DFT results

Zr3Al (Pm-3m) by GGA-PBEsol -> bulk modulus 107 GPa
calcite calcium carbonate (R3̄c, no. 167) by PBEsol, Reuss's bound at 300 K, on the crystal relaxed again in that -> bulk modulus 74 GPa; vs measured: bulk modulus 69 GPa (calcite, 298 K)
fluorite uranium(IV) oxide by AM05 -> bulk modulus 218 GPa; vs measured: bulk modulus 202.1 GPa
rutile MnF2 (P42/mnm) by r²SCAN+D4 -> bulk modulus 99 GPa; vs measured: bulk modulus 89.1 GPa (rutile, 293 K, isothermal, Hill average of single-crystal constants, pulse ultrasonic)
Mn₃O₄ (trimanganese tetroxide) (I4₁/amd, no. 141) by LDA, under hydrostatic pressure -> bulk modulus 228 GPa; vs measured: bulk modulus 137.4 GPa
diopside (calcium magnesium disilicate) (C2/c, no. 15) by BEEF-vdW -> bulk modulus 100 GPa; vs measured: bulk modulus 111.2 GPa (diopside)
ZrSiS (zirconium silicon sulfide) (P4/nmm, no. 129) by PET-OMat, Reuss's bound at 300 K, on a structure that the potential relaxed and DFT didn't -> bulk modulus 121 GPa; vs measured: bulk modulus 141 GPa (tetragonal PbFCl-type, high-pressure synchrotron XRD)
zinc blende cadmium(II) sulfide (F4̄3m, no. 216) by r²SCANh -> bulk modulus 62 GPa; vs measured: CdS (P63mc): bulk modulus 59 GPa
antifluorite dimagnesium germanide by vdW-DF2 -> bulk modulus 44 GPa; vs measured: bulk modulus 54.6 GPa (single crystal, from measured single-crystal elastic constants)
Ti₂GaN MAX phase by r²SCAN, Reuss's bound at 300 K -> bulk modulus 164 GPa; vs measured: bulk modulus 189 GPa (anvil cell compression)
Sr (strontium) (Fm3̄m, no. 225) by PBE0 -> bulk modulus 11 GPa; vs measured: bulk modulus 11.61 GPa
NdB₆ (neodymium hexaboride) (Pm3̄m, no. 221) by rVV10 -> bulk modulus 175 GPa; vs measured: bulk modulus 205 GPa (200 K, from elastic constants)
layered lithium cobaltate by PBE0, Reuss's bound, as under hydrostatic pressure -> bulk modulus 161 GPa; vs measured: bulk modulus 141 GPa (layered rhombohedral (O3), powder, 300 K, high-pressure synchrotron XRD)
Ru (elemental ruthenium) by r²SCAN, Reuss's bound at 300 K -> bulk modulus 328 GPa; vs measured: bulk modulus 320.8 GPa (300 K)
smithsonite (ZnCO3) (R-3c) by r²SCAN+D3 -> bulk modulus 141 GPa; vs measured: bulk modulus 124 GPa
Cr3Si (Pm-3n) by DFT-LDA -> bulk modulus 283 GPa